| formula | symmetry | method | remark | result | measured |
|---|---|---|---|---|---|
| Ca2TiSnO6 | P4/mmm | GLLB-SC | doubtful | hole conductivity effective mass (directional harmonic mean) 1.403 mₑ | - |
| CaCl2 | Fm-3m | SevenNet-l3i5+D3(BJ) (machine-learned potential) | - | atomic volume 24.7 Å³ per atom | CaCl2 (Pnnm): volume = 28.09 Å³/atom (diffraction) |
| BiMn2InO6 | R3 | DFT (PBE) | - | largest atomic spin magnetic moment 3.942 Bohr magnetons | - |
| TiTaMoCo9 | P4mm | DFT (PBEsol) | - | formation energy from the elements -0.22 eV/atom | - |